HSE06 predicts that AgAuSr₂ [P4/mmm] has a computed band-gap energy of 0.00 eV.
LDA predicts that hexagonal InGaO3 [P63/mmc] (at 3 GPa) has a volume of 11.1 Å³ per atom. In the lab, InGaO3 (P63/mmc) at ambient pressure shows a volume of 11.42 Å³/atom (diffraction).
r2SCAN+rVV10+SOC predicts that Mo₄WNb [Cmmm] has a DOS within ~0.2 eV of EF of 0.467 states/eV per atom.
MACE-MPA-0+D3(BJ) (machine-learned potential) predicts that Al₂SrTe₂Se₂ [Pnc2] has a K0 of 30 GPa.
r2SCAN+rVV10 gives InGeCrF₆ [P3] (uniaxial strain ε = -1.5% along [112̄0]) (remark: doubtful) a volume of 15.9 Å³ per atom.
r²SCAN gives CsKSe [P4/nmm] a computed band-gap energy of 2.56 eV.
PET-OMat-S (machine-learned potential) gives Cu₃Hg₂S₅ [R3m] a K0 of 66 GPa.
PBEsol predicts that NbLaSi₃ [P6₃/mmc] has a formation enthalpy of -0.70 eV/atom.
r2SCAN+D3(BJ) predicts that HfSeTe [P3m1] (+2.4% uniaxial strain along [11-20]) has a volume of 28.4 Å³ per atom.
LDA gives ordered Rb₀.₅K₀.₅TlBr₀.₅Cl₁.₅ [Pm] an electron band mass of 0.42 m₀.
PBEsol predicts that ordered Cd₀.₅Hg₀.₂₅Zn₀.₂₅S [P4̄m2] (remark: doubtful) has a static relative permittivity of 12.7.
PBEsol gives AlB2-type TiB2 [P6/mmm] a lowest optical phonon frequency at Γ (imaginary shown as negative) of 525.8 cm^-1.
HSE06 predicts that Al₃GaBAs₅ [R3m] has a computed band-gap energy of 0.98 eV.
HSEsol gives InCuZr [P6₃mc] a DOS within ~0.2 eV of EF of 0.204 states/eV per atom, a polycrystalline shear modulus in the Voigt-Reuss-Hill approximation of 71.52 GPa, an E_Hill of 178.0 GPa, an elastic modulus C11 of 213.6 GPa, an elastic modulus C12 of 86.83 GPa and an elastic modulus C13 of 69.63 GPa.
r²SCAN predicts that Pb₂Mn [I4/mcm] (applied [110]–[001] shear of +4.5%) has a total magnetic moment per atom of 0.00 Bohr magnetons per atom.
PBEsol predicts that PbSrO₃ [I4/mcm] (remark: doubtful: the gap is so narrow that the bands may be inverted) has a hole conductivity effective mass (directional harmonic mean) of 0.605 m₀.
HSE06 gives Al₂AuAgO₄ [P6̄m2] (uniaxial strain ε = +1% along [0001]) a computed band-gap energy of 1.48 eV.
PBEsol predicts that Sc₂S [P4/nmm] has a volume of 20.0 Å³ per atom.
r2SCAN+D3(BJ) gives Y2SSe2 [R-3m] (on the lattice of Bi2SSe2) (remark: without LO-TO splitting) a highest-frequency Γ mode without LO–TO splitting of 263 cm^-1.
r²SCAN predicts that PdCsBr₃ [C2/m] (+4.5% (100) biaxial strain) has a computed lowest direct bandgap of 1.482 eV.
PET-MAD-S 1.6 (machine-learned potential) gives RhAgRbKF₆ [F4̄3m] (remark: doubtful: the cell and its end members may not have kept one structure) an energy of mixing ΔE_mix (reference states: Rb₂AgRhF₆ and K₂AgRhF₆, both in space group Fm3̄m) of 0.558 meV/atom.
PBEsol predicts that AuCaSb [P6₃mc] has a formation enthalpy of -0.84 eV/atom.
PBEsol predicts that CdZnZrLa [I4/mmm] has a formation enthalpy of -0.17 eV/atom.
PBEsol gives MgGa2Te4 [P-42m] a formation enthalpy of -0.42 eV/atom.